DFT results

With GGA-PBEsol, we obtain for tetragonal BeCdSn₂Bi₄ in I4̄, #82 a mean atomic volume of 33.7 Å³ per atom.

With HSE, we obtain for monoclinic SrSiNb₂O₈ in C2/m, #12 a calculated electronic band gap of 5.83 eV.

Calculations on IrSnTe4 in C2/m with rev-vdW-DF2 (remark: doubtful: it includes the strain energy of another functional's geometry) yield an enthalpy of formation of -0.20 eV atom⁻¹.

Calculations on tetragonal La₄SnSe₃ in I4/mmm, #139 with r²SCAN yield an enthalpy of formation of -1.95 eV atom⁻¹.

With GGA-PBEsol, we obtain for tetragonal LaSc₂Zn in P4/mmm, #123 (remark: doubtful) an average vF of 2.810 10⁵ m/s.

Calculations on Lu4S4TeSe in C2/m (on the lattice of Y4S4TeSe) with LDA yield a calculated electronic band gap of 1.71 eV.

With HSE, we obtain for Ruddlesden-Popper Ba₂ZrO₄ in I4/mmm, #139 ((001) in-plane biaxial strain of -4.5%, no out-of-plane cell relaxation) a calculated direct gap Eg,dir of 4.953 eV, an energy difference ΔE with respect to the unstrained lattice of 71.45 meV per atom and an average in-plane normal stress (+ tensile, − compressive) of -17.20 GPa.

Calculations on Cr2Ni in Fd-3m with r²SCAN yield an enthalpy of formation of 0.48 eV atom⁻¹.

Calculations on orthorhombic WTa₃ in Cmmm, #65 with GAM yield a mean atomic volume of 17.6 Å³ per atom.

With r²SCAN, we obtain for orthorhombic BeZn₂S₃ in Imm2, #44 (under an applied pressure of 6 GPa) (remark: without LO-TO splitting) a highest phonon wavenumber at q = 0 (without LO–TO splitting) of 585 cm^-1.

Calculations on orthorhombic CdSiAsN in I2₁2₁2₁, #24 with HSE yield a calculated electronic band gap of 0.00 eV.

Calculations on rhombohedral ordered In₀.₂Al₀.₈Sb₀.₂As₀.₈ in R3m, #160 ((112̄0) in-plane biaxial strain of +1%, no out-of-plane cell relaxation) with HSE yield a min. optical phonon freq. at Γ (imag. as negative) of 40.84 cm^-1.

Calculations on monoclinic MgSnZn₂Te₄ in C2/m, #12 with HSE yield an enthalpy of formation of -0.44 eV atom⁻¹.

With LDA, we obtain for trigonal K₃HF₂ in P3̄m1, #164 a mean atomic volume of 18.1 Å³ per atom.

Calculations on rhombohedral Ba₃Pt₂AuAs₃ in R32, #155 with PET-MAD-S 1.6 (machine-learned potential) yield a G_VRH of 30.04 GPa, a Young's modulus E in the Hill approximation of 77.35 GPa, a maximum zone-centre phonon frequency ω_max of the modelled cell of 200.4 cm^-1, a ΔH_mix relative to BaAuAs (P6̄m2) and BaPtAs (P6̄m2) of -1.055 meV per atom, a Hill-averaged Poisson ratio of 0.287 and an isotropic aggregate VP of 3.440 km s⁻¹.

With r2SCAN0, we obtain for In2GaAlAs4 in P-4m2 (on the lattice of In2GaAlSb4) a calculated direct gap Eg,dir of 0.664 eV.

Calculations on orthorhombic Ta₄ZnPd₅ in Cmmm, #65 with r²SCAN yield an average DOS within approximately ±0.2 eV of the Fermi level of 0.755 states/eV per atom.

With r2SCAN+D3(BJ), we obtain for orthorhombic silicon carbide in Cmmm, #65 (-0.8% isotropic strain within the (001) plane) an a-axis lattice constant of 3.760 angstrom, a b-axis length of 9.549 angstrom, a length of lattice vector c of 3.147 angstrom, a density ρ of 2.357 g/cm³, an avg. NN distance rNN of 1.617 angstrom and a d_min(C–first shell) of 1.367 angstrom. In experiments on unstrained SiC (α (hexagonal), P63mc), the density is 3.21 g/cm³.

Calculations on K4SeTe in P4/mmm with GGA-PBEsol yield a bulk modulus K of 16 GPa.

With rev-vdW-DF2, we obtain for monoclinic SrSbAs₂ in C2/m, #12 (remark: doubtful: it includes the strain energy of another functional's geometry) a ΔH_mix relative to SrSb₃ (C2/m) and SrAs₃ (C2/m) of 10.76 meV per atom.

Calculations on trigonal HfSeTe in P3m1, #156 (under an applied pressure of 3 GPa) with r2SCAN+D3(BJ)-ATM+SOC yield a mean atomic volume of 25.8 Å³ per atom.

Calculations on tetragonal Hf₅Cr in P4/mmm, #123 with PBEsol+SOC yield an average DOS within approximately ±0.2 eV of the Fermi level of 1.398 states/eV per atom, a maximum site-projected spin moment of 1.931 μ_B and a maximum absolute site-resolved orbital moment m_orb of 0.115 μ_B.

Calculations on tetragonal CsCaH₂F in P4/mmm, #123 with SOGGA (remark: without LO-TO splitting) yield a highest phonon wavenumber at q = 0 (without LO–TO splitting) of 1051 cm^-1.

Calculations on tetragonal TiPt₂In in P4/mmm, #123 with HSE yield a min. optical phonon freq. at Γ (imag. as negative) of 79.13 cm^-1.

With LDA, we obtain for orthorhombic Al₃BP₄ in Pmm2, #25 an enthalpy of formation of -0.45 eV atom⁻¹.

With PET-OMat-S+D3(BJ) (machine-learned potential), we obtain for ceria (cerium dioxide) ((111) in-plane biaxial strain of +1.5%, no out-of-plane cell relaxation) (remark: without LO-TO splitting) a highest phonon wavenumber at q = 0 (without LO–TO splitting) of 409 cm^-1. When unstrained CeO2 (cubic fluorite, Fm-3m) is measured, the highest zone-centre phonon is 464 cm⁻¹ (ceramic, 300 K, Raman scattering).

Calculations on trigonal GaB₂N₂As in P3m1, #156 with rVV10 yield a min. optical phonon freq. at Γ (imag. as negative) of -112.4 cm^-1.

With GGA-PBEsol, we obtain for monoclinic Ga₄Al₂N₄SbP in Cm, #8 a mean atomic volume of 14.5 Å³ per atom.

Calculations on monoclinic ordered CdSe₀.₂₅S₀.₅Te₀.₂₅ in Cm, #8 with Stillinger-Weber (force field) yield a G_VRH of 31.13 GPa, a Young's modulus E in the Hill approximation of 78.28 GPa, a maximum zone-centre phonon frequency ω_max of the modelled cell of 355.1 cm^-1, a Hill-averaged Poisson ratio of 0.257, an isotropic aggregate VP of 4.198 km s⁻¹ and a transverse acoustic velocity vT in polycrystalline form of 2.400 km s⁻¹.

With rVV10, we obtain for alpha-lead(II) oxide in P4/nmm, #129 (-1.5% isotropic strain within the (110) plane) an energy difference ΔE with respect to the unstrained lattice of 2.675 meV per atom and an average in-plane normal stress (+ tensile, − compressive) of -1.416 GPa.

Calculations on hexagonal CaAuAs in P6₃mc, #186 with LDA yield a min. optical phonon freq. at Γ (imag. as negative) of 58.74 cm^-1.

Calculations on orthorhombic La₆Tl₃In in Pmm2, #25 with r²SCAN yield an enthalpy of formation of -0.48 eV atom⁻¹.